Task: estimate the r2SCAN result for Cs₂AgAuTiS₄ (C222).
Answer: atomic volume 27.9 Å^3/atom

Task: estimate the HSE06 result for silver gallium ditelluride (I4̄2d).
Answer: crystallographic density Dx 5.817 g/cm³, mean nearest-neighbor separation 2.681 angstrom, unit-cell edge length a 6.381 angstrom, lattice parameter c 12.14 angstrom and average distance from Ag to its 4 nearest neighbors 2.800 angstrom
In experiments on it, the density is 6.05 g/cm³ (chalcopyrite, X-ray) and a = 6.29, c = 11.95 Å (experiment).

Task: estimate the SevenNet-0 (machine-learned potential) result for Sr₃OS₂ (P3̄m1).
Answer: atomic volume 24.2 Å^3/atom

Q: What does N12 give for In₂Al₅Sb₄As₃ (R3m)?
A: The atomic volume is 27.5 Å^3/atom.

Q: What does PET-MAD-S 1.6+D3(BJ) (machine-learned potential) give for GaBr₂I (P1̄) (remark: without LO-TO splitting)?
A: The highest phonon wavenumber at q = 0 (without LO–TO splitting) is 313 cm⁻¹.

Q: What does PBEsol give for Ba₂ScO₃Cl (P4/nmm)?
A: The atomic volume is 18.2 Å^3/atom.

Task: estimate the TASK result for vanadium monophosphide (I4₁md).
Answer: calculated band gap 0.00 eV

Q: What does r2SCAN+D3(BJ) give for InGaSeTe (P3m1) ((0001) plane strained biaxially by -1.5%, remaining dimensions unchanged)?
A: The min. optical phonon freq. at Γ (imag. as negative) is 17.24 cm⁻¹.

Q: What does PBEsol give for YScIn2N4 (R-3m)?
A: The min. optical phonon freq. at Γ (imag. as negative) is 85.26 cm⁻¹.

Q: What does PET-OMat-S (machine-learned potential) give for LiFeCl4 (I-4) (remark: doubtful: it relaxed to a cell whose proportions differ from the given one's by over 8%)?
A: The formation enthalpy is -1.32 eV/atom.

Task: estimate the WC result for Mg₂PdO₄ (Cmmm).
Answer: formation enthalpy -1.90 eV/atom

Q: What does SevenNet-0 (machine-learned potential) give for AgAuICl (Cm)?
A: The formation enthalpy is -0.33 eV/atom.

Q: What does HSE06+D3 give for ZrAs₂O₆F₂ (P3̄m1) (pressure: 8 GPa)?
A: The crystallographic density Dx is 4.722 g/cm³, the mean nearest-neighbor separation is 1.691 angstrom, the minimum first-shell coordination distance d_min of F is 1.710 angstrom and the longest F–neighbour distance in the first coordination sphere is 1.710 angstrom.

Q: What does PBEsol give for Pb₂GaNbO₆ (P4/mmm)?
A: The atomic volume is 12.5 Å^3/atom.

Q: What does MVS give for triiron silicide (Fm3̄m) (uniaxial strain ∥ [001]: -0.8%)?
A: The net spin moment is 1.79 Bohr magnetons per atom.
In experiments on unstrained Fe3Si (D0_3, Fm-3m), the saturation moment per atom is 1.15 μB (polycrystal, 300 K, MPMS magnetometry).

Task: estimate the optB86b-vdW result for Cs₆Te₂SeS (P3).
Answer: calculated band gap 1.55 eV

Q: What does OFR2 give for LiAlGe (F4̄3m)?
A: The atomic volume is 17.5 Å^3/atom.
Experimentally, it has a volume of 17.81 Å³/atom (293 K, diffraction).

Task: estimate the MACE-MPA-0 (machine-learned potential) result for AgAuSnO2 (C2/c).
Answer: atomic volume 17.5 Å^3/atom

Task: estimate the r2SCAN result for Rb₂LuSbTe₄ (P2/m).
Answer: crystallographic density Dx 5.476 g/cm³, mean nearest-neighbor separation 3.213 angstrom, unit-cell edge length a 7.810 angstrom, b lattice parameter 4.478 angstrom, lattice parameter c 8.859 angstrom and interaxial angle β in the conventional cell 106.8 deg

Q: What does vdW-DF2 give for KNaSbH (P3m1)?
A: The atomic volume is 30.8 Å^3/atom.

Q: What does optB86b-vdW give for PdInSn (Cmmm)?
A: The calculated band gap is 0.00 eV.

Q: What does PBEsol give for Ru5Ga (Cmmm)?
A: The min. optical phonon freq. at Γ (imag. as negative) is 67.20 cm⁻¹.

Task: estimate the HSE06 result for MgAc₂O₄ (I4/mmm).
Answer: bulk modulus B 142 GPa

Task: estimate the OFR2 result for MnCo2Al (Fm-3m).
Answer: atomic volume 11.1 Å^3/atom

Task: estimate the PBEsol result for MgTaN2 (R-3m).
Answer: atomic volume 10.3 Å^3/atom

Q: What does PBEsol give for CuPt-ordered In₀.₅Al₀.₅P (pressure: 3 GPa)?
A: The min. optical phonon freq. at Γ (imag. as negative) is 69.42 cm⁻¹, the average lattice thermal conductivity at 300 K is 34.28 W m-1 K-1, the κL perpendicular to c at 300 K is 38.21 W m-1 K-1, the phonon thermal conductivity along the c-axis at 300 K is 26.44 W m-1 K-1 and the directionally averaged lattice thermal conductivity at 300 K without isotope scattering is 34.39 W m-1 K-1.

Q: What does PBEsol+DMFT give for niobium diboride (Pmmn)?
A: The maximum PM-phase persistent d-shell moment is 0.133 μ_B, the largest unscreened (instantaneous) d-shell local moment is 1.681 μ_B and the quasiparticle mass enhancement factor m*/mb is 1.084.

Task: estimate the HSE12s+SOC result for Nb2N (P63/mmc).
Answer: atomic volume 13.3 Å^3/atom

Q: What does rVV10 give for WRe2O8 (P-3m1)?
A: The atomic volume is 15.6 Å^3/atom.

Task: estimate the PBEsol result for Cs₅CuO₂Te (P4/mmm).
Answer: me* 0.48 m_e

Q: What does PBEsol give for dilithium telluride (P6₃/mmc)?
A: The atomic volume is 22.4 Å^3/atom.
Experiment gives Li2Te (Fm-3m) a volume of 22.93 Å³/atom (diffraction).

Q: What does HSE06 give for LiCuGa2Se4 (I-42m) (remark: without LO-TO splitting)?
A: The highest phonon wavenumber at q = 0 (without LO–TO splitting) is 373 cm⁻¹.